Simulation summary

| Formula | Space group | System | Functional | Remark | Magnetic moment per atom [μB per atom] | experiment |
|---|---|---|---|---|---|---|
| Pd2V2GeSi | Pmc2_1 | - | HSE | - | 0.8 | - |
| KFeSe2 | C2/c | +1.5% biaxial strain in the (001) plane, other dimensions held | TASK | - | 0.0 | - |
| CrBaLi2O4 | I-42m | - | r²SCAN | - | 0.2 | - |
| Pt3Ni4Si | P4/mmm | at 9 GPa | GGA-PBEsol | - | 0.2 | - |
| orthorhombic CaVO3 | Pnma | - | r²SCAN | - | 0.2 | - |
| Fe6Si | R-3m | at 2.5 GPa | OFR2 | - | 1.8 | - |
| CrMnPt6 | P4/mmm | - | GGA-PBEsol | - | 0.8 | - |
| WRu | Pm-3m | - | r²SCAN | - | 0.6 | - |
| GdOH | R-3m | - | HSE | - | 2.3 | - |
| NbMoSeTe3 | P3m1 | constrained to the MoVSeTe3 lattice | rVV10 | - | 0.1 | - |
| CdCrO6I | P-31c | FM | GGA-PBEsol | - | 0.3 | - |
| MnHgSSe | Cm | constrained to the HgZnSSe lattice | HSE | - | 1.2 | - |
| Ga2CoFe5 | Pbam | - | WC | - | 1.7 | - |
| ScFeCo | Imma | - | GAM | - | 1.1 | - |
| Co2ZrEr | Fm-3m | biaxially strained by -3% in the (110) plane | GGA-PBEsol | - | 0.9 | - |
| CuMn4Hf5 | P4/mmm | +2.4% uniaxial deformation along [110] | GGA-PBEsol | doubtful | 0.2 | - |
| TiFe2Cd | P4/mmm | - | r²SCAN | doubtful: it relaxed to a cell whose proportions differ from the given one's by over 8% | 0.9 | - |
| CoIrRu4 | P3m1 | - | r²SCAN | - | 0.3 | - |
| TiBiF6 | R-3 | - | HSE | - | 0.1 | - |
| MnFe5Al6 | P4/mmm | - | LDA | - | 0.4 | - |
| quaternary Heusler GaCoFeMn | F-43m | - | OFR2 | - | 1.2 | saturation moment per atom = 0.8025 μB (5 K, SQUID magnetometry) |
| Al2Co3Mn | Cmmm | under an applied pressure of 8 GPa | GGA-PBEsol | - | 0.7 | - |
| OsMnCsO6 | P-31m | - | BEEF-vdW | - | 0.2 | - |
| SnMn2ZnO6 | R3 | FM | mTASK | - | 0.8 | - |
| Ru2V2Ti2ScZr | P-4m2 | - | r2SCAN+D3(BJ) | - | 0.0 | - |
| RhKCsF6 | P3m1 | - | OFR2 | - | 0.1 | - |
| Ir4FeRu | Pmmm | - | GGA-PBEsol | - | 0.3 | - |
| HfTiZr4Ga4 | P4/m | - | r2SCAN+SOC | - | 0.4 | - |
| MnScCsI6 | P312 | biaxially strained by +3% in the (0001) plane | MGGAC | - | 0.6 | - |
| Co6TiSi5 | Cmmm | - | r²SCAN | - | 0.5 | - |
| Ni4PtFe | C2/m | shear strain of +1.8% between the [001] and [010] directions | GGA-PBEsol | - | 0.9 | - |
| Ni14CoMn | Amm2 | -3.6% uniaxial deformation along [010] | HSE | - | 1.1 | - |